First-principles data

| Crystal | Symmetry | Case | Method | Result | experiment |
|---|---|---|---|---|---|
| stannite-type Cu₂CoSnS₄ | - | - | DFT-PBE | spin moment of Co 1.94 μB | - |
| LuCo3 | R-3m | - | DFT-PBE | formation energy -0.21 eV per atom | - |
| orthorhombic Cr₃C₂ | - | - | DFT-r2SCAN | formation energy 0.00 eV per atom | formation enthalpy = -81.1 kJ/mol (298 K, adiabatic oxygen combustion calorimetry) |
| orthopyroxene-type MnGeO₃ | - | - | DFT-r2SCAN | cohesive energy 5.01 eV per atom | - |
| RbCuZrS₃ | Cmcm | - | DFT-PBE | theoretical least direct gap 0.63 eV | band gap = 1.44 eV (diffuse reflectance) |
| thortveitite-type Mn₂P₂O₇ | C2/m | - | BLYP | theoretical band gap 2.36 eV | - |
| Sr₃Cr₂O₈ | R-3m | r2SCAN+U relaxed structure | r²SCAN+U with independent particles and HSE06's gap, at 589 nm | refractive index 2.23; birefringence 0.136 | - |
| Mn₂SiO₄ | Pnma | - | optB88-vdW | formation energy -2.16 eV per atom | formation enthalpy = -1730.5 kJ/mol (298 K) |
| A-type Pr2O3 | P-3m1 | - | r²SCAN+D4 | volume 15.9 Å³ per atom | Pr2O3 (P321): volume = 15.40 Å³/atom (diffraction) |
| β-K₃AlF₆ | - | - | MACE-MPA-0 (a learned potential that was trained on PBE), at its own relaxed structure and not DFT's | volume 16.0 Å³ per atom | - |
| Eu₃Fe₅O₁₂ garnet | - | - | r²SCAN+rVV10 | bulk modulus 158 GPa | bulk modulus = 155 GPa (garnet, single crystal, 298 K, from single-crystal stiffnesses) |
| K₂EuSiSe₅ | P2₁/c | - | HSEsol | net magnetic moment 0.78 μB per atom | - |